We ran LDA on AlInGa2S6 in R3 (-1.5% uniaxial strain along [11-20]) and found that its unit-cell edge length a is 6.183 Å, its length of lattice vector c is 16.70 Å, its ρ_calc is 4.313 g/cm3, its mean nearest-neighbor separation is 2.379 Å, its min. In–1NN distance is 2.484 Å and its maximum first-shell bond length around indium is 2.688 Å. When Sn2S3Se in P3m1 is calculated with PBE+D3(BJ), the unit-cell edge length a is 3.708 Å, the length of lattice vector c is 11.78 Å, the ρ_calc is 4.883 g/cm3, the mean nearest-neighbor separation is 2.612 Å, the min. Se–1NN distance is 2.689 Å and the maximum first-shell bond length around selenium is 2.689 Å. We ran SevenNet-l3i5 (machine-learned potential) on RuCoAl2 in P4/mmm (-2.4% biaxial strain in the (001) plane) and found that its lowest ω_opt(Γ) (< 0 if imaginary) is 144.3 cm^-1. When hexagonal ZrMo3S8 in P-6m2, No. 187 is calculated with PBE+D3(BJ), the E_form is -1.05 eV/atom. We ran PBEsol on GdCo3B2 in P6/mmm (+3% uniaxial strain along [0001]) and found that its magnetic moment is 1.15 μ_B/atom. Experimentally, GdCo3B2 (P6/mmm) has a net moment of 1.09 μB/atom (extrapolated to 0 K and infinite field, at 4.2 K, by magnetometry, on a polycrystal). We ran r²SCANh on wurtzite aluminium nitride and found that its calculated direct gap E_g,dir is 5.528 eV. Experiment gives it a band gap of 6.1 eV (wurtzite, 0 K). When monoclinic In2GaAlSe6 in Cm, No. 8 is calculated with PBEsol, the atomic volume is 24.0 Å³ per atom. We ran r²SCAN on Nb2Ti3N5 in I4/mmm and found that its density of states within about 0.2 eV of the Fermi energy is 0.425 states/eV per atom. We ran SCAN on TiCoTe4 in P2/m and found that its density of states within about 0.2 eV of the Fermi energy is 0.380 states/eV per atom. When an isolated sheet of WSSe is calculated with HSE06, the calculated VBM–CBM gap is 2.11 eV. We ran PBEsol on O2-lithium cobalt dioxide in P63mc, No. 186 and found that its unit-cell edge length a is 2.801 Å, its length of lattice vector c is 9.381 Å, its ρ_calc is 5.098 g/cm3, its mean nearest-neighbor separation is 1.942 Å, its min. Co–1NN distance is 1.906 Å and its maximum first-shell bond length around cobalt is 1.908 Å. In the lab, it shows a = 2.806, c = 9.52 Å (O2). In the lab, LiCoO2 (R-3m) shows a density of 5.1 g/cm³. We ran LDA on AgZr2 in I4/mmm (remark: doubtful) and found that its Fermi velocity averaged over the Fermi surface is 4.181 10⁵ m/s.